Computed values

| Compound | Symmetry | System | Method | Computed minimum direct energy gap [eV] | experimental value |
|---|---|---|---|---|---|
| monoclinic tungsten molybdenum sulfide WMo<sub>3</sub>S<sub>8</sub> | Cm, #8 | - | PBE+D3(BJ) | 1.515 | - |
| monoclinic lanthanum tin tantalum oxide LaSn<sub>2</sub>TaO<sub>6</sub> | C2/m, #12 | - | HSE06@PBE | 3.017 | - |
| rhombohedral HgCdSeTe | R3m, #160 | pressure: 3 GPa | HSE06+D3(BJ) | 0.431 | - |
| α-Si3N4 | P31c | +0.5% biaxial strain in the (0001) plane | GFN1-xTB (tight binding) | 4.738 | unstrained Si3N4 (P31c): optical gap = 5.6 eV (powder, diffuse reflectance edge) |
| Mg2Zn3O5 | Imm2 | -2.25% biaxial strain in the (001) plane, other dimensions held | r²SCAN+D3(BJ) | 2.205 | Zn0.6Mg0.4O (alloy, wurtzite, P63mc): optical gap = 4.35 eV (film, 298 K, direct-gap plot, excitonic edge, barrier layer, optical transmittance) |
| orthorhombic lead zirconium hafnium oxide Pb<sub>2</sub>ZrHfO<sub>6</sub> | Pmm2, #25 | +1.6% strain along [001], no Poisson relaxation | DFT-PBE | 2.499 | - |
| tetragonal lanthanum tantalum oxide LaTaO<sub>4</sub> | I-4m2, #119 | uniaxial strain ε = +1% along [110] | rSCAN | 3.445 | - |
| tetragonal hafnium zirconium oxide HfZrO<sub>4</sub> | P-4m2, #115 | uniaxial strain ε = +1% along [001] | HSE06@PBE | 6.368 | - |
| cubic Li-Ca-Bi compound LiCaBi | F-43m, #216 | - | GW (G0W0@PBE) | 2.407 | - |
| HfSSe | - | nanosheet | DFT-PBEsol | 0.700 | - |
| tetragonal lead zirconium titanium oxide Pb<sub>2</sub>ZrTiO<sub>6</sub> | P4mm, #99 | - | GW (G0W0@PBEsol) | 3.297 | - |
| Zn6S3SeTe2 | P3m1 | - | DFT-PBEsol | 0.322 | - |
| orthorhombic hafnium titanium oxide HfTi<sub>3</sub>O<sub>8</sub> | C222, #21 | uniaxial strain ε = -1.2% along [010] | DFT (LDA) | 2.179 | - |
| matlockite-type BaFBr | P4/nmm, #129 | - | HSE06@PBE | 6.044 | band gap = 8.3 eV (excitation spectrum threshold) |
| cubic Ti<sub>3</sub>SiGe<sub>4</sub> | P-43m, #215 | - | HSEsol | 0.272 | - |
| monoclinic tin tungsten oxide SnWO<sub>5</sub> | Pm, #6 | +3.6% strain along [001], no Poisson relaxation | HSE06@PBE | 2.791 | - |